crystal, space group, system, functional, remark, result, experiment
NaBe2Ge2, P4/nmm, -, PET-OMAD-S (machine-learned potential), -, formation energy 0.03 eV atom⁻¹, -
zincblende manganese antimonide, -, -, r2SCAN meta-GGA, -, electronic DOS in a window of about ±0.4 eV centered on the Fermi energy 0.349 states/eV per atom; spin polarization ratio near the Fermi energy 95.04 %; largest local spin magnetic moment μ_spin 4.062 μ_B, "MnSb (NiAs type, P63/mmc): ordered moment = 3.3 μB (powder, for Mn, 293 K, magnetic form factor extrapolated to zero scattering vector, neutron diffraction)"
alumina, R3m, -, GGA-PBEsol, without LO-TO splitting, highest phonon wavenumber at q = 0 (without LO–TO splitting) 848 cm^-1, "Al2O3 (corundum, R-3c): highest zone-centre phonon = 751 cm⁻¹ (ceramic, Raman backscattering)"
Ta3SnS6, P63/mcm, "-2.4% equibiaxial strain in (11-20), other strain components zero", GGA-PBEsol, -, average nearest-neighbor distance ⟨dNN⟩ 2.471 angstrom; d_min(Ta–first shell) 2.436 angstrom; maximum first-shell Ta–neighbour separation r_max 2.480 angstrom, -
WSiAs, P4/nmm, -, r2SCAN meta-GGA, -, lowest zone-center optical phonon frequency (negative if imaginary) 115.6 cm^-1, -
Co2HfSi2, I4/mmm, -, MS2, -, electronic DOS in a window of about ±0.2 eV centered on the Fermi energy 0.378 states/eV per atom, -
TaVN2, P4/mmm, at a pressure of 5 GPa, PW91, -, electronic DOS in a window of about ±0.2 eV centered on the Fermi energy 0.720 states/eV per atom; ⟨vF⟩ 4.896 10⁵ m/s, -
ordered Mg0.5Zn0.5O, Cm, "+4.5% [001] uniaxial strain, lateral dimensions fixed", GGA-PBE, -, calculated minimum direct band gap 1.714 eV, "Mg0.5Zn0.5O (alloy, P63mc): band gap = 4.5 eV (film)"
MnFe2Ni9, P-3m1, -, SevenNet-l3i5 (machine-learned potential), -, formation energy -0.09 eV atom⁻¹, -
Nb2ZrRe, P2/m, -, MACE-MPA-0 (machine-learned potential), -, cell volume per atom 18.1 Å^3/atom, -
ScMn6Ge6, P6/mmm, -, DFT-LDA, -, total magnetic moment per atom 0.77 Bohr magnetons per atom, -
ZrSeTe, -, isolated sheet, GGA-PBE, -, average nearest-neighbor distance ⟨dNN⟩ 2.767 angstrom; vertical distance between the top and bottom atoms 3.366 angstrom; a-axis lattice constant 3.881 angstrom; average distance from the Zr site to its 6 nearest neighbors 2.807 angstrom, -
B2NP, P-6m2, -, HSE06 hybrid DFT, -, calculated minimum direct band gap 0.765 eV, -
half-Heusler NiFeSb, -, -, DFT-LDA, not the ground state; without LO-TO splitting, highest phonon wavenumber at q = 0 (without LO–TO splitting) 245 cm^-1, -
Al2PAs, Ima2, -, RPBE, -, electron effective mass m* 0.32 m0, -
ordered AlAs0.8Sb0.2, R3m, uniaxial strain ε = +1.6% along [0001], PET-OMat-S (machine-learned potential), -, ΔE vs. the undeformed cell 2.307 meV atom⁻¹; uniaxial tensile stress (negative in compression) 1.842 GPa, -
Co2OS, P-6m2, at a pressure of 10 GPa, CHGNet 0.3.0 (machine-learned potential), -, cell volume per atom 10.6 Å^3/atom, -
NiRu, P4/mmm, same cell size and shape as NiFe, DFT-LDA, -, calculated energy band gap 0.00 eV, -
ReMoO6, P4mm, -, GGA-PBE, -, ρ_calc 5.706 g/cm^3; a-axis lattice constant 5.346 angstrom, -
TbLaTe6, -, "sheet, -0.8% biaxial strain in its plane", GGA-PBEsol, doubtful, WF 4.81 eV, -
La2ScFeO6, R-3, at a pressure of 10 GPa, mBJ, -, largest local spin magnetic moment μ_spin 0.897 μ_B, -
ordered Y3Ta0.5Nb0.5O7, C2/m, -, SevenNet-l3i5+D3(BJ) (machine-learned potential), without LO-TO splitting, highest phonon wavenumber at q = 0 (without LO–TO splitting) 838 cm^-1, -
β-cesium chloride, -, -, HSE06@PBE, -, calculated minimum direct band gap 6.371 eV, "CsCl (Pm-3m): band gap = 8.4 eV (approximate, exciton absorption not clearly separated, optical absorption)"
beta-silicon nitride, -, starting from the P63 structure, non-SCC DFTB (tight binding), -, cell volume per atom 10.5 Å^3/atom, "volume = 10.39 Å³/atom (150 K, diffraction)"